DFT results

* double perovskite La2CrFeO6 [R-3], under uniaxial strain of +3% in the [1-100] direction: DFT-PBEsol lattice constant c 13.18 Å, density 6.828 g/cm³, mean distance to the nearest neighbour 2.037 Å, shortest distance from Cr to its first shell of neighbours 1.927 Å, longest distance from Cr to its first shell of neighbours 1.951 Å, mean transverse strain -0.947 %
* Ba1 O6 Pb1 Zr2 [P4/mmm], under uniaxial strain of -1% in the [100] direction: DFT-r2SCAN lattice constant c 8.382 Å, density 7.101 g/cm³, mean distance to the nearest neighbour 2.255 Å, shortest distance from Zr to its first shell of neighbours 2.072 Å, longest distance from Zr to its first shell of neighbours 2.117 Å, mean transverse strain 0.227 %
* Mo1 O6 Re1 [P4mm], under uniaxial strain of +1% in the [100] direction: DFT-PBEsol lattice constant c 3.797 Å, density 5.797 g/cm³, mean distance to the nearest neighbour 1.845 Å, shortest distance from O to its first shell of neighbours 1.799 Å, longest distance from O to its first shell of neighbours 1.998 Å, mean transverse strain -0.358 %
* Co1 Cu2 Pt2 [R3m], under uniaxial strain of +3% in the [11-20] direction: DFT-PBEsol lattice constant c 31.30 Å, density 14.63 g/cm³, mean distance to the nearest neighbour 2.566 Å, shortest distance from Pt to its first shell of neighbours 2.589 Å, longest distance from Pt to its first shell of neighbours 2.745 Å, mean transverse strain -0.937 %
* Ag1 I4 In1 [P-3m1]: PBE+D3(BJ) (remark: doubtful) lattice constant c 25.85 Å
* Pb2CGe [P-4m2]: DFT-PBEsol (remark: doubtful) lattice constant c 6.162 Å
* Al2 Ga1 Lu1 O6 [R3], biaxial ε∥ = -1.2%, (10-10) plane: DFT-PBE lattice constant c 13.62 Å, density 6.517 g/cm³, mean distance to the nearest neighbour 1.921 Å, shortest distance from Al to its first shell of neighbours 1.854 Å, longest distance from Al to its first shell of neighbours 2.029 Å, strain normal to the (10-10) plane 0.924 %
* Ba1 O6 Sr1 Ta2 [P4/mmm], under uniaxial strain of +1.6% in the [100] direction: DFT-PBEsol lattice constant c 8.073 Å, density 8.447 g/cm³, mean distance to the nearest neighbour 2.188 Å, shortest distance from Ta to its first shell of neighbours 1.994 Å, longest distance from Ta to its first shell of neighbours 2.059 Å, mean transverse strain -0.372 %
* Ga2CS [P3m1], +3.6% biaxial strain in the (10-10) plane: DFT-PBEsol lattice constant c 6.355 Å, density 4.435 g/cm³
* Au1 In1 Sn2 [P4mm], biaxial ε∥ = +1.5%, (001) plane: DFT-PBEsol lattice constant c 7.899 Å, density 9.798 g/cm³, mean distance to the nearest neighbour 3.035 Å, shortest distance from Au to its first shell of neighbours 2.959 Å, longest distance from Au to its first shell of neighbours 3.438 Å, strain normal to the (001) plane -2.958 %
* h-tungsten trioxide [P6/mmm], under uniaxial strain of -0.5% in the [11-20] direction: DFT-PBE lattice constant c 3.835 Å, density 6.274 g/cm³, mean distance to the nearest neighbour 1.917 Å, shortest distance from W to its first shell of neighbours 1.913 Å, longest distance from W to its first shell of neighbours 1.920 Å, mean transverse strain 0.069 %; vs expt.: unstrained WO3 (P21/c): density 7.16 g/cm³ (crystalline, approximate); unstrained WO3 (P6/mmm): a = 7.298, c = 3.899 Å (powder, diffraction)
* PbTiO3 [P4mm]: DFT-PBEsol (remark: doubtful) lattice constant c 4.173 Å, shortest distance from Pb to another atom 2.517 Å; vs expt.: a = 3.904, c = 4.152 Å (tetragonal perovskite, 300 K)